| Crystal | Space group | Case | Functional | Volume [Å³ per atom] | observed |
|---|---|---|---|---|---|
| trigonal Rh3P3ICl5 | P31m | - | rVV10 | 21.7 | - |
| tetragonal BiCaBaF | P4/nmm | - | r²SCAN | 30.6 | - |
| rhombohedral W5Nb2 | R-3m | - | r²SCAN | 16.4 | - |
| cubic Au6BSn2 | Fm-3m | - | r²SCAN | 18.4 | - |
| 1T-PdTe2 | - | +1% uniaxial strain along [11-20] | PBEsol | 24.0 | unstrained PdTe2 (P-3m1): volume 23.90 Å³/atom (113 K, diffraction) |
| orthorhombic AlAgNi2 | Fmmm | - | HSE06 | 12.8 | - |
| orthorhombic ordered Ge0.5Si0.5O2 | Cmmm | -1% biaxial strain in the (001) plane | rigid-ion Morse (force field) | 8.8 | - |
| orthorhombic MnMo2Ta | Immm | - | TM | 15.0 | - |
| GaAlNAs | P2221 | - | r²SCAN | 16.0 | - |
| ScAl2Si | I4/mmm | - | HISS+SOC | 16.6 | - |
| Rb2SeCl4I2 | I4/mmm | - | PBEsol | 31.8 | - |
| triclinic ordered CuIn0.5Ga0.5Se1.5S0.5 | P1 | - | HISS | 22.3 | - |
| monoclinic ordered SrMgAuSi0.5Ge1.5 | C2 | - | PET-OMat-S (machine-learned potential) | 21.9 | - |
| rhombohedral ordered Sn0.5Si0.125Ge0.375 | R3m | - | r2SCAN+SOC | 28.5 | - |
| monoclinic Au5Mo | P2/m | - | PBEsol | 16.8 | - |
| HP-Bi2O3 | - | +1.6% biaxial strain in the (0001) plane | r²SCAN | 16.5 | unstrained Bi2O3 (P-421c): volume 16.91 Å³/atom (diffraction) |
| LaAuZnSb2 | P3m1 | - | AM05 | 27.4 | - |
| tetragonal Ga2MnSe4 | I-4 | -2.4% biaxial strain in the (001) plane | PET-OMat-S (machine-learned potential) | 25.2 | unstrained Ga2MnSe4 (I-4): volume 24.76 Å³/atom (diffraction) |
| rhombohedral AgLuSeTe | R-3m | - | PBE0+SOC | 26.5 | - |
| MgTe | F-43m | -1.2% uniaxial strain along [001] | r²SCAN | 33.6 | unstrained MgTe (P63mc): volume 33.00 Å³/atom (diffraction) |
| trigonal ZnBe5O6 | P31m | - | PET-OMat-S (machine-learned potential) | 7.8 | - |
| rhombohedral TlCs3F4 | R3m | -2% biaxial strain in the (0001) plane | TM | 25.0 | - |
| Pb2SnSTe2 | P3m1 | - | PBEsol | 29.8 | - |
| tetragonal TaCs2OBr5 | I4mm | - | LDA | 29.7 | - |
| cubic Cu6IrSc | Fm-3m | - | r2SCAN+SOC | 12.9 | - |
| tetragonal AgLi2SbS4 | I-42m | - | PBEsol+D3(BJ) | 20.9 | - |
| orthorhombic ordered Ga0.5Al0.5BN2 | Amm2 | -1.6% biaxial strain in the (001) plane | PBEsol | 8.0 | - |
| orthorhombic Sn5Si2C | Cmm2 | - | PBEsol | 25.1 | - |
| monoclinic Nb3Si5As | C2 | - | PET-OMat-S (machine-learned potential) | 15.1 | - |
| ZrSnS4 | P3m1 | 2 + 2 superlattice | PET-OMat-S+D3(BJ) (machine-learned potential) | 22.4 | - |
| α-AuTi | - | - | PBEsol | 16.4 | AuTi (Pm-3m): volume 17.23 Å³/atom (diffraction) |
| trigonal ordered In0.5Ga0.5P | P3m1 | - | r²SCAN | 22.9 | - |